Computed values

Compound, Symmetry, Case, expt., Theory, Result
barium silver copper telluride BaAg2CuTe3, C2/m, -, -, DFT (PBEsol), E_f -0.51 eV atom⁻¹
ScTiNCl2, P3m1, -, -, "r²SCAN+rVV10, for the best-conducting or the mean polarisation", lowest plasmon excitation energy (polarization-averaged or polarized along the best-conducting direction) 8.21 eV
Sb2SiO5, C2/c, -, -, r²SCAN+rVV10, volume 13.7 Å^3/atom
La3Ac3B2N7, Cm, -, -, r²SCAN+rVV10, "transport spin polarisation P_t (negative for minority spin) 0.0 %; RMS Fermi velocity v_F,rms 4.14 10⁵ m/s; smallest principal plasma frequency 0.43 eV; ρλ figure of merit 112.3 10⁻¹⁶ Ω m²; resistivity–mean free path product along the most favorable axis 43.6 10⁻¹⁶ Ω m²; worst-axis ρλ product 953.2 10⁻¹⁶ Ω m²"
wolframite InNbO4, -, -, -, r2SCAN meta-GGA, high-frequency dielectric constant ε_∞ (r2SCAN) 4.84
wurtzite InP, -, -, "InP (zinc blende, F-43m): highest zone-centre phonon = 305 cm⁻¹ (single crystal, 300 K, Raman scattering)", "PET-MAD, harmonic (on a structure that the potential relaxed and DFT didn't)", "frequency of the softest zone-centre optic mode with a machine-learning interatomic potential (negative when imaginary) 54 1/cm; highest Γ-point phonon frequency without LO-TO splitting (machine-learning potential) 322 1/cm; lowest cell-doubling zone-boundary phonon frequency (MLIP, imaginary modes shown as negative) 44 1/cm; largest imaginary phonon frequency from a machine-learning potential (given as negative, 0 if none) 0 1/cm; MLIP maximum phonon frequency 340 1/cm; mean phonon frequency ⟨ω⟩ (MLIP) 202 1/cm"
ordered CdGe0.5Si0.5As2, I-4, "temperature: 300, grain: 50", -, r²SCAN+rVV10, "largest principal value of the r2SCAN BTE lattice thermal conductivity tensor at 300 K 6.96 W/(m·K); κ_lat along the lowest-conductivity axis (T = 300 K, BTE, r²SCAN) 6.33 W/(m·K); κ_L anisotropy (max/min) at 300 K from the r²SCAN phonon BTE 1.10; average lattice thermal conductivity κ_L at 300 K without isotope scattering (Boltzmann transport equation, r2SCAN) 6.83 W/(m·K); mean fractional phonon linewidth at T = 300 K from r²SCAN Boltzmann transport calculations 1.2 %; phonon mean free path at 50% cumulative lattice thermal conductivity at 300 K (BTE, r2SCAN) 216.2 nm"
zinc molybdenum oxide ZnMoO4, P2/c, -, -, r²SCAN+D4, net magnetization 0.00 Bohr magnetons per atom
lanthanum indium aluminum hydride La3InAl2H18, P-3, -, -, r2SCAN meta-GGA, volume 10.0 Å^3/atom
NaLiSn intermetallic, P63/mmc, -, -, "r²SCAN+rVV10, for the best-conducting or the mean polarisation", lowest plasmon excitation energy (polarization-averaged or polarized along the best-conducting direction) 2.90 eV
radium gold hydride RaAuH2, I4/mcm, -, -, PBEsol with the coupling to phonons, Sommerfeld coefficient 5.06 mJ/(mol K²)
Ba2ZnO2Br2, C2/m, "gap: HSE06, wavelength: 589, thickness: 500", -, "an independent-particle absorption spectrum (r²SCAN+rVV10, shifted to HSE06's gap)", calculated offset of the absorption edge above E_g 0.08 eV; 589 nm refractive index 1.92; birefringence at 589 nm 0.028